First-principles data

tetragonal WO3 (space group P4/ncc) was studied in GGA-PBE, where its lattice constant a equals 5.341 Å, its c-axis length equals 7.969 Å, its mass per unit volume equals 6.775 g/cm3 and its average nearest-neighbor distance equals 1.842 Å. As measured, WO3 (P4/ncc) has a = 5.288, c = 7.863 Å (diffraction). As measured, WO3 (P21/c) has a density of 7.16 g/cm³ (crystalline, approximate).
Within GGA-PBEsol, Ca2Cd2AlAs (space group P-6) (+1% biaxial strain in the (0001) plane) is found to have a lattice constant a of 7.510 Å, a c-axis length of 8.588 Å, a mass per unit volume of 4.832 g/cm3, an average nearest-neighbor distance of 2.886 Å, a shortest Al–X distance (X in the first shell) of 2.749 Å and a longest Al–X distance (X = first-shell neighbor) of 3.160 Å.
YSc<sub>4</sub>N<sub>5</sub> (space group No. 166) (biaxially strained by -1.6% in the (10-10) plane) was studied in GGA-PBEsol, where its lattice constant a equals 3.222 Å, its c-axis length equals 38.75 Å, its mass per unit volume equals 4.905 g/cm3, its average nearest-neighbor distance equals 2.236 Å, its shortest Y–X distance (X in the first shell) equals 2.332 Å and its longest Y–X distance (X = first-shell neighbor) equals 2.346 Å.
Mo<sub>2</sub>CoNiSi<sub>8</sub> (space group No. 10) (at 12 GPa) was studied in GGA-PBE, where its lattice constant a equals 6.244 Å, its length of lattice vector b equals 3.590 Å, its c-axis length equals 7.544 Å, its mass per unit volume equals 5.460 g/cm3, its average nearest-neighbor distance equals 2.289 Å and its shortest Mo–X distance (X in the first shell) equals 2.489 Å.
SrCr<sub>2</sub>Nb<sub>2</sub>O<sub>9</sub> (space group No. 36) was studied in PBE+U, where its lattice constant a equals 24.20 Å, its length of lattice vector b equals 5.609 Å and its c-axis length equals 5.551 Å.
Within GGA-PBEsol, MnFePt2 (space group Pmmm) is found to have a lattice constant a of 2.725 Å, a length of lattice vector b of 3.662 Å, a c-axis length of 5.446 Å, a mass per unit volume of 15.31 g/cm3 and an average nearest-neighbor distance of 2.654 Å.
An isolated sheet of WMoS<sub>4</sub> was studied in GGA-PBEsol, where its lattice constant a equals 3.144 Å, its length of lattice vector b equals 5.445 Å, its average nearest-neighbor distance equals 2.394 Å, its thickness between the outermost atoms equals 3.126 Å, its shortest S–X distance (X in the first shell) equals 2.392 Å and its longest S–X distance (X = first-shell neighbor) equals 2.398 Å.
Within r²SCAN, Cd<sub>5</sub>ZnSSe<sub>5</sub> (space group No. 8) is found to have a lattice constant a of 22.13 Å, a length of lattice vector b of 4.244 Å, a c-axis length of 7.372 Å, a mass per unit volume of 5.359 g/cm3, an average nearest-neighbor distance of 2.552 Å and a ∠(a, c) of the conventional cell of 109.3 degrees.